DFT results

crystal	space group	functional	ΔEf [eV per atom]	observed
orthorhombic FHO₂Te	P2₁2₁2₁	r2SCAN+D4	-1.39	-
CsAsF6	R-3	r2SCAN	-2.67	-
tetragonal ordered ScHf₁.₅Ti₃.₅N₆	P4/mmm	r2SCAN	-1.95	-
tetragonal As₄Ho₂MgZr	P4/mmm	r2SCAN	-1.34	-
La3Al11	Immm	r2SCAN+rVV10	-0.41	formation enthalpy -574 kJ/mol (powder, direct calorimetry)
hexagonal I₃RbY	P6₃22	r2SCAN+rVV10	-1.50	-
tetragonal P₃RbSi₂	P-4m2	PBEsol	-0.21	-
cubic Ca₃Lu₂O₁₂Sn₃	Ia-3d	r2SCAN	-2.74	-